First-principles data

[r2SCAN] antiperovskite Sc3InN in Pm-3m: V/N = 17.7 Å³/atom; vs experimental value: volume = 17.60 Å³/atom (diffraction)